First-principles data

Compound & Symmetry & System & Method & Remark & IP [eV] & experiment \\
\hline
Ga3In2Sb5 & R3m & (11-20) surface, 4.4 Å film & DFT-PBEsol & - & 4.8 & - \\
GeSi$_{3}$C$_{3}$Sn(11$\bar{2}$0) slab & #156 & 6.7 Å film & DFT-PBE & - & 4.4 & - \\
orthorhombic GeSe & - & nanosheet, 1 layer & HSE06@PBE & - & 4.7 & GeSe (orthorhombic (GeS-type, Pnma)): ionisation energy = 5.47 eV (photoemission) \\
Al2PAs & R3m & (11-20) surface, 3.9 Å film & WC & - & 6.0 & - \\
Cd$_{2}$SnO$_{4}$(0 1 0) slab & #55 & 10.0 Å film & PBE+D3 & - & 5.9 & - \\
CuPt-ordered InAlP2 & R3m & (11-20) surface, 8.1 Å film & HSE06@PBE & - & 5.9 & - \\
alpha-KBH$_{4}$(1 1 0) slab & #216 & 7.1 Å film & DFT (LDA) & - & 6.4 & - \\
Al$_{2}$TeSe & #160 & nanosheet, 4 layers & DFT-HSE06 & doubtful: the run may have ended in a false, metastable or unconverged electronic or spin state & 5.0 & - \\
Si3H & - & sheet, with Cl for the outermost H & DFT-HSE06 & - & 6.2 & - \\
rock-salt YN & Fm-3m & (001) surface, 9.7 Å film & DFT-PBEsol & - & 3.2 & - \\
Na2HCl & - & (11-20) film, about 7 Å thick ({110} on the underlying cubic axes), with Br for the outermost Cl & DFT-PBE & - & 5.1 & - \\
wurtzite InAs(10$\bar{1}$0) slab & #186 & 15.1 Å film & RPBE & - & 4.8 & InAs (F-43m): ionisation energy = 5.3 eV (photoemission threshold) \\
K$_{2}$AgTaS$_{4}$(0 1 0) slab & #70 & 6.8 Å film & DFT (LDA) & - & 5.1 & - \\
AuGaO$_{3}$(0 1 0) slab & #9 & 18.8 Å film & DFT-PBEsol & - & 6.3 & - \\
AlBN2 & Cm & (010) surface, 4.0 Å film & DFT-PBE & - & 4.8 & - \\
GeS$_{2}$-II(1 1 0) slab & - & 9.8 Å film & DFT-PBE & - & 6.6 & - \\
LiAg$_{3}$Br$_{4}$(0 1 0) slab & #12 & 10.2 Å film & DFT-PBE & - & 5.5 & - \\
WSSe & P-3m1 & sheet, 4 layers & PBE+D3(BJ) & - & 5.2 & - \\
PtSe2 & - & In substituting for Pt in a sheet, 14.3% In & DFT-HSE06 & - & 6.2 & - \\
In$_{2}$TeSe & #160 & nanosheet, 2 layers & r²SCAN+D3(BJ) & - & 5.7 & - \\
MoS$_{2}$ & - & nanosheet & TPSS & - & 6.0 & - \\
Cs2O & R-3m & (11-20) surface, 4.3 Å film & DFT-r2SCAN & - & 2.0 & - \\
MgZnCl$_{4}$ & #10 & nanosheet, 1 layer & HSE06@PBE & - & 9.0 & - \\
In$_{2}$GaP$_{3}$(11$\bar{2}$0) slab & #156 & 4.1 Å film & DFT-r2SCAN & - & 5.7 & - \\